DFT results

Q: What does r2SCAN give for Rb2InBiIBr5 in P1, no. 1 (same cell size and shape as K2InBiIBr5)?
A: The lowest optical phonon at the zone centre (negative if imaginary) is 26.89 cm⁻¹, the mean electronic relative permittivity is 4.970 and the long-wavelength refractive index (mean over directions) is 2.229.

Q: What does PBEsol give for ordered Sn0.4Si0.1Ge0.5 in R3m, no. 160?
A: The energy of formation is 0.1 eV/atom.

Task: estimate the MACE-MPA-0 (machine-learned potential) result for BeHg4S4Se in R3m, no. 160.
Answer: energy of formation -0.2 eV/atom

Q: What does r2SCAN give for ordered Ga0.25In0.75As in P-3m1, no. 164?
A: The energy of formation is -0.1 eV/atom.

Task: estimate the LDA result for α′-Ag3In (+1.8% [110]/[001] shear strain).
Answer: density of states within about 0.2 eV of the Fermi level 0.308 states/eV per atom, mean Fermi velocity 11.90 10⁵ m/s, energy relative to the unstrained cell 0.093 meV/atom and shear stress 0.388 GPa

Task: estimate the HSE06 result for Ge2SSe3 in P-3m1.
Answer: computed band gap 0.4 eV

Q: What does r2SCAN give for CsBrF6 in R-3m, no. 166 (+0.75% (11-20) biaxial strain)?
A: The volume is 19 Å³/atom.
Experiment gives unstrained CsBrF6 (R-3) a volume of 17.48 Å³/atom (diffraction).

Task: estimate the PBEsol result for ordered AgCdInTe0.5Se2.5 in P1, no. 1.
Answer: lowest optical phonon at the zone centre (negative if imaginary) 28.68 cm⁻¹

Q: What does AM05 give for L10 FePt in P4/mmm?
A: The volume is 13 Å³/atom.
Experimentally, it has a volume of 13.80 Å³/atom (diffraction).

Q: What does r2SCAN give for NaAlSe2 in C2, no. 5?
A: The volume is 37 Å³/atom.
As measured, NaAlSe2 (C2/c) has a volume of 24.88 Å³/atom (diffraction).

Q: What does PBEsol+SOC give for Ti5Cr in Cmmm, no. 65?
A: The computed band gap is 0.0 eV.

Q: What does PBEsol give for ordered Mo2Si0.75Ge0.25 in P422, no. 89?
A: The density of states within about 0.4 eV of the Fermi level is 0.760 states/eV per atom, the shear modulus (Hill average) is 109.9 GPa, the Young's modulus (Hill average) is 288.1 GPa, the highest zone-centre vibration of the computed cell is 478.6 cm⁻¹, the energy of mixing from Mo2Si and Mo2Ge in the I4/mcm structure is 4.777 meV/atom and the Poisson's ratio (Hill average) is 0.311.

Task: estimate the PBEsol result for InAlGa2P2Bi2 in Amm2.
Answer: density of states within about 0.4 eV of the Fermi level 0.120 states/eV per atom, shear modulus (Hill average) 25.64 GPa, Young's modulus (Hill average) 66.53 GPa, highest zone-centre vibration of the computed cell 351.4 cm⁻¹, energy of mixing from InGa3P2Bi2 and InAl3P2Bi2 in the Amm2 structure 2.102 meV/atom and Poisson's ratio (Hill average) 0.297

Task: estimate the PBEsol result for Mg2Zn2S3Te in Amm2.
Answer: energy of formation -0.9 eV/atom

Task: estimate the SevenNet-l3i5 (machine-learned potential) result for ScIrRhSi2 in I-4m2, no. 119.
Answer: lowest optical phonon at the zone centre (negative if imaginary) 97.64 cm⁻¹

Q: What does vdW-DF3-opt2 give for GeBi2Se4 in R3m, no. 160?
A: The energy of formation is -0.3 eV/atom.

Task: estimate the r2SCAN result for CuAlSTe in I2_12_12_1, no. 24 (remark: doubtful).
Answer: mean electronic relative permittivity 7.405, mean lattice thermal conductivity at 300 K 4.280 W/(m K), mean lattice thermal conductivity at 300 K with a single isotope of each element 4.321 W/(m K) and long-wavelength refractive index (mean over directions) 2.721

Q: What does r2SCAN+D3(BJ) give for Sb2S2Se in R-3m, no. 166 (-1.5% (0001) biaxial strain)?
A: The mean in-plane stress, positive in tension is -1.681 GPa.

Task: estimate the HSE06 result for ordered Sn0.125Ge0.125Si0.75 in Pmm2, no. 25 (at 2 gigapascals).
Answer: longest distance from Ge to its first shell of neighbours 2.397 Å and change in volume -2.206 %

Task: estimate the HSE06 result for TiAl3 in Pmmm, no. 47 (same cell size and shape as NiAl3).
Answer: computed band gap 0.0 eV
Measurements on unstrained TiAl3 (phase not stated) find a band gap of 0 eV (metallic, no gap).

Q: What does r2SCAN give for MgGeAs2 in Pna2_1, no. 33?
A: The energy of formation is -0.4 eV/atom.

Q: What does r2SCAN+D3(BJ) give for TiPt2S5Se in P3m1, no. 156?
A: The volume is 19 Å³/atom.

Q: What does PBEsol give for Sr2In2O5 in I-42m, no. 121?
A: The bulk modulus is 107 GPa.

Task: estimate the optB88-vdW result for Tl2MnCl5Br in I4mm, no. 107.
Answer: net moment 0.3 μB/atom

Task: estimate the r2SCAN result for ordered SrZr0.5Ti0.5N2 in P4mm, no. 99 (same cell size and shape as Ba2ZrTiN4) (remark: without LO-TO splitting).
Answer: top optical phonon 762 cm-1

Task: estimate the HSE06 result for TiAg in P4/mmm, no. 123.
Answer: volume 17 Å³/atom
In the lab, TiAg (P4/mmm) shows a volume of 17.17 Å³/atom (diffraction).

Q: What does PBEsol give for CaPb3Ga4O10 in P1?
A: The volume is 13 Å³/atom.

Task: estimate the r2SCAN result for LiC2O2 in C2/m, no. 12.
Answer: lowest optical phonon at the zone centre (negative if imaginary) 89.85 cm⁻¹

Q: What does PET-OMat-S (machine-learned potential) give for Y3GaAlN5 in R3m, no. 160?
A: The bulk modulus is 119 GPa.

Task: estimate the HSE06 result for Si3GeSn2 in P3m1, no. 156 (-2.25% (0001) biaxial strain).
Answer: computed smallest direct gap 0.697 eV, energy relative to the unstrained cell 13.40 meV/atom and mean in-plane stress, positive in tension -4.033 GPa

Q: What does PBEsol give for Ba2Er2O5 in C2/m, no. 12?
A: The volume is 17 Å³/atom.

Task: estimate the rVV10 result for Sn3Se2Te4 in P-3m1, no. 164.
Answer: density 6.211 g/cm³, mean distance to the nearest neighbour 3.027 Å, lattice constant a 4.323 Å, lattice constant c 16.92 Å and mean distance from the Sn site to its 6 nearest neighbours 3.035 Å